[DFT (r2SCAN)] Mn2Cr4TeSe7 (R3m): enthalpy of formation = -0.8 eV atom⁻¹
[r²SCAN+rVV10] Pb(OH)Cl (P6₃mc, no. 186): enthalpy of formation = -1.3 eV atom⁻¹; vs expt.: Pb(OH)Cl (laurionite, Pnma): formation enthalpy = -110.1 kcal/mol
[DFT (r2SCAN)] Y₃InB (Pm3̄m, no. 221), (210) surface plane: surface formation energy = 1.2 J/m2
[DFT (r2SCAN)] Ni₃Pb₂S₂ (I2₁3, no. 199) (remark: the magnetic order is undecided): net spin moment = 0.0 μ_B/atom
[DFT (r2SCAN)] NaSi₂BO₆ (C2, no. 5): volume per atom = 9 Å3/atom
[DFT-PBE] NaO₃ (Imm2, no. 44): enthalpy of formation = -0.6 eV atom⁻¹
[r²SCAN+D4] HS₂O₄F₃ (P1̄, no. 2): enthalpy of formation = -1.4 eV atom⁻¹
[DFT-PBE] CuScP₂Se₆ (P31c, no. 159): volume per atom = 28 Å3/atom
[r²SCAN+rVV10] CdCl2-type NiO₂: crystal density = 5.17 g cm⁻³, cohesive energy = 4.46 eV atom⁻¹
[DFT-PBE] WFeB (Pnma): largest local moment = 1.17 μ_B, magnetization = 0.00 T, absolute spin polarisation at the Fermi level = 0.0 %, energy by which FM order is favored over the best competing order = -18 meV per magnetic atom; vs expt.: ordered moment = 0.8 μB (for Fe, 8 K, neutron powder diffraction)
[hybrid DFT (HSE06)] Lu2SbS3Br3 (P21/m): computed band gap Eg = 2.7 eV
[r²SCAN+U] FeClF₂ (P4₂/mnm, no. 136): computed band gap Eg = 2.3 eV